DFT results

We ran GGA-PBEsol on TiTaAl₆ in C2/m (ε_biax = -2% in the (001) plane) and found that its maximum distance from Ti to its first-shell neighbors is 2.880 Å and its out-of-plane strain ε⊥ for the (001) orientation is 1.244 %.
When Ga₂S₂Se in Imm2 (ε_biax = +2.4% in the (100) plane, all other strains zero) is calculated with GGA-PBE (remark: without LO-TO splitting), the highest optical phonon frequency at Γ is 323 1/cm.
When pyrochlore AgTaO₃ in Fd-3m (ε_biax = -2.4% in the (110) plane) is calculated with GLLB-SC, the calculated band-gap energy is 2.6 eV.
When a sheet of CoNiO4 is calculated with r2SCAN meta-GGA, the electron affinity (EA) is 8.0 eV.
We ran LAK on In₂PAs in P-4m2 (+3% [100] uniaxial strain) and found that its calculated band-gap energy is 0.7 eV.
We ran GGA-PBEsol on Na₂CoHfO₄ in C2/m and found that its formation energy from the elements is -2.2 eV atom⁻¹.
When Ti₃ZrNb₂N₆ in P3m1 (same cell size and shape as Hf₃ZrNb₂N₆) is calculated with r2SCAN+rVV10, the electronic DOS in a window of about ±0.4 eV centered on the Fermi energy is 0.455 states/eV per atom.
We ran PET-MAD-S 1.6 (machine-learned potential) on Pt₂IrNiSi₄ in Pm (+1.5% [001] uniaxial strain) and found that its E_strained − E_unstrained is 1.949 meV per atom and its σ (uniaxial, tension positive) is 2.923 GPa.
When LuGa₃ in Pm-3m is calculated with BLYP (remark: without LO-TO splitting), the highest optical phonon frequency at Γ is 156 1/cm.
When a 2D sheet of GaS is calculated with r2SCAN meta-GGA, the electron affinity (EA) is 3.7 eV.
We ran GGA-PBE on Hg₂Zn₃SeTe₄ in Imm2 (ε_biax = -3% in the (001) plane) (remark: doubtful) and found that its E_strained − E_unstrained is 9.500 meV per atom.
We ran GFN1-xTB (tight binding) on InGa₃N₃As in P3m1 (remark: without LO-TO splitting) and found that its highest optical phonon frequency at Γ is 483 1/cm.
When HfTiO₄ in P-4m2 is calculated with BLYP, the average volume per atom is 11 Å3/atom.
We ran GGA-PBEsol on Y₂Sc₄InN₇ in I4mm (+0.75% [100]/[001] shear strain) and found that its mean nearest-neighbour distance is 2.220 Å, its minimum first-shell distance around Sc is 2.138 Å and its maximum distance from Sc to its first-shell neighbors is 2.447 Å.
We ran GGA-PBE on BiMnO3 in R3m and found that its calculated band-gap energy is 0.0 eV. As measured, BiMnO3 (monoclinic distorted perovskite, C2/c) has a band gap of 0.9 eV (powder, soft X-ray emission and absorption).
When ScSb2S4I in P4/mmm is calculated with PET-MAD-S 1.6 (machine-learned potential) (remark: without LO-TO splitting), the highest optical phonon frequency at Γ is 280 1/cm.
We ran GGA-PBE on ZrFe₄Sb₂ in P4₂/mnm and found that its magnetic moment is 1.2 μB per atom.
When W2Nb2GeSi7 in Pm is calculated with r2SCAN meta-GGA (remark: doubtful: it includes the strain energy of another functional's geometry), the formation energy from the elements is -0.3 eV atom⁻¹.
When Na2TiCl6 in Fm-3m is calculated with PET-MAD-S 1.6 (machine-learned potential), the formation energy from the elements is -1.9 eV atom⁻¹.
When MgCdZn₂Se₄ in Cm is calculated with GLLB-SC, the electron effective mass is 0.14 m_0.
When CdSn₅S₆ in Pm (ε_biax = +0.75% in the (010) plane) is calculated with DFT-LDA, the orientationally averaged effective hole mass (harmonic average) is 0.358 m_0.
We ran GGA-PBEsol on NaCl in Fm-3m (same cell size and shape as NaBr) (remark: without LO-TO splitting) and found that its highest optical phonon frequency at Γ is 97 1/cm. In experiments on NaCl (Fm-3m), the highest zone-centre phonon is 164 cm⁻¹ (film, far-infrared transmission).
When KGdSn₂O₆ in P4/mmm is calculated with MACE-MPA-0 (machine-learned potential), the formation energy from the elements is -2.2 eV atom⁻¹.
We ran PBE+D3(BJ) on rock-salt AlAs in Fm-3m and found that its electronic DOS in a window of about ±0.2 eV centered on the Fermi energy is 0.389 states/eV per atom, its Fermi-surface average of vF is 7.622 10⁵ m/s and its total energy with respect to the Pa-3 structure is 72.38 meV per atom.
We ran revPBE+D3(BJ) on a 2D sheet of Bi₅SbSeTe₈ (under an in-plane biaxial strain of -1%) and found that its electron effective mass is 0.10 m_0.
We ran GGA-PBEsol on In₃AlAs₄ in R3m (ε_biax = +1.5% in the (0001) plane, all other strains zero) and found that its calculated band-gap energy is 0.0 eV.
When Pb2HfTiO6 in P4mm is calculated with MACE-MPA-0 (machine-learned potential), the total energy with respect to the P4/mmm structure is -34.04 meV per atom.
We ran PET-OMat-S (machine-learned potential) on spinel HgCr₂S₄ (uniaxial ε_[001] = -3%, ε⊥ = 0) and found that its E_strained − E_unstrained is 5.926 meV per atom and its σ (uniaxial, tension positive) is -3.378 GPa.
We ran SevenNet-0 (machine-learned potential) on ScYN₂ in P3m1 and found that its lowest q = 0 optical phonon frequency ν_opt (minus sign if imaginary) is 196.4 1/cm.
We ran MACE-MPA-0 (machine-learned potential) on MnCoB₂ in P2₁/m and found that its K0 is 241 GPa.
We ran GGA-PBE on BaAl2TiO6 in R32 and found that its formation energy from the elements is -2.6 eV atom⁻¹.
We ran GGA-PBEsol on Li4SiO4 in Cmcm and found that its average volume per atom is 9 Å3/atom.